Computed values

formula; space group; case; method; result; lab value
TaNbP2; Imm2; -1% biaxial strain in the (010) plane; r²SCAN; wavenumber of the lowest-lying optical phonon at the Brillouin zone centre (negative if imaginary) 164.2 cm^-1; -
InGaSe2; -; isolated sheet; r²SCAN; wavenumber of the lowest-lying optical phonon at the Brillouin zone centre (negative if imaginary) 47.47 cm^-1; -
NaSr2AsI2; No. 187; -; PET-MAD-S 1.6 (machine-learned potential); wavenumber of the lowest-lying optical phonon at the Brillouin zone centre (negative if imaginary) 33.86 cm^-1; -
MnFeNi6; P4/mmm; -; PET-OMat-S (machine-learned potential); wavenumber of the lowest-lying optical phonon at the Brillouin zone centre (negative if imaginary) 156.4 cm^-1; -
Ru2GeSi; No. 4; +0.75% uniaxial deformation along [010]; PET-OMat-S (machine-learned potential); wavenumber of the lowest-lying optical phonon at the Brillouin zone centre (negative if imaginary) 121.4 cm^-1; -
V2NbMo2C5; No. 139; -; PET-MAD-S 1.6 (machine-learned potential); wavenumber of the lowest-lying optical phonon at the Brillouin zone centre (negative if imaginary) -127.9 cm^-1; -
half-Heusler titanium cobalt antimonide; -; -; MACE-MPA-0 (machine-learned potential); wavenumber of the lowest-lying optical phonon at the Brillouin zone centre (negative if imaginary) 197.6 cm^-1; -
GaMgInO4; No. 160; -; r²SCAN; wavenumber of the lowest-lying optical phonon at the Brillouin zone centre (negative if imaginary) 104.0 cm^-1; -
tetragonal BaTiO3; P4mm; +2.4% biaxial strain in the (100) plane; PBE+U; wavenumber of the lowest-lying optical phonon at the Brillouin zone centre (negative if imaginary) -152.5 cm^-1; -
calcite-type scandium borate; -; -; GGA-PBE; "wavenumber of the lowest-lying optical phonon at the Brillouin zone centre (negative if imaginary) 182.8 cm^-1; mean clamped-ion dielectric constant 3.907; n_avg (long-wavelength limit, mean over directions) 1.977; n_e − n_o -0.095"; refractive index 1.78 (at 589 nm, least principal value, handbook value in mineralogists' notation)
LiMgAs; F-43m; +0.75% uniaxial strain along [001]; GGA-PBE; "wavenumber of the lowest-lying optical phonon at the Brillouin zone centre (negative if imaginary) 238.3 cm^-1; mean clamped-ion dielectric constant 7.957; n_avg (long-wavelength limit, mean over directions) 2.821"; -
SbAlPAs; P3m1; -; MACE-MPA-0 (machine-learned potential); wavenumber of the lowest-lying optical phonon at the Brillouin zone centre (negative if imaginary) 42.03 cm^-1; -
SrSnSe3; No. 194; -; GGA-PBEsol; wavenumber of the lowest-lying optical phonon at the Brillouin zone centre (negative if imaginary) -77.99 cm^-1; -
HfZr; No. 187; -; PET-MAD-S 1.6 (machine-learned potential); wavenumber of the lowest-lying optical phonon at the Brillouin zone centre (negative if imaginary) 88.47 cm^-1; -
YAl3N4; No. 156; in the unit cell of ScAl3N4; GGA-PBEsol; "wavenumber of the lowest-lying optical phonon at the Brillouin zone centre (negative if imaginary) 71.67 cm^-1; mean clamped-ion dielectric constant 5.769; n_avg (long-wavelength limit, mean over directions) 2.402; n_e − n_o -0.120"; -
Pt3Zn3As2; No. 25; -; PET-OMat-S (machine-learned potential); wavenumber of the lowest-lying optical phonon at the Brillouin zone centre (negative if imaginary) -60.46 cm^-1; -
GeTeO4; No. 65; in the unit cell of SnTeO4; MACE-MPA-0+D3(BJ) (machine-learned potential); wavenumber of the lowest-lying optical phonon at the Brillouin zone centre (negative if imaginary) -243.8 cm^-1; -
HfZrSe4; -; isolated sheet, uniaxially strained by +3% along a shortest lattice vector; r²SCAN; wavenumber of the lowest-lying optical phonon at the Brillouin zone centre (negative if imaginary) 55.31 cm^-1; -
Ti4NbN5; No. 71; -; SevenNet-0 (machine-learned potential); wavenumber of the lowest-lying optical phonon at the Brillouin zone centre (negative if imaginary) 98.15 cm^-1; -
elpasolite CLLC; -; [001]–[110] shear strain: +0.75%; GGA-PBEsol; "wavenumber of the lowest-lying optical phonon at the Brillouin zone centre (negative if imaginary) 12.67 cm^-1; mean clamped-ion dielectric constant 3.025; n_avg (long-wavelength limit, mean over directions) 1.739"; -
Li2PdI6; No. 139; -; PET-OMat-S (machine-learned potential); wavenumber of the lowest-lying optical phonon at the Brillouin zone centre (negative if imaginary) -161.9 cm^-1; -
SnCdSe2; No. 123; -; GGA-PBEsol; wavenumber of the lowest-lying optical phonon at the Brillouin zone centre (negative if imaginary) 39.58 cm^-1; -
3C-silicon carbide; -; -1% (001) biaxial strain; SCAN; wavenumber of the lowest-lying optical phonon at the Brillouin zone centre (negative if imaginary) 799.0 cm^-1; -
Hg2CdSTe2; No. 44; -; Stillinger-Weber (force field); wavenumber of the lowest-lying optical phonon at the Brillouin zone centre (negative if imaginary) 48.00 cm^-1; -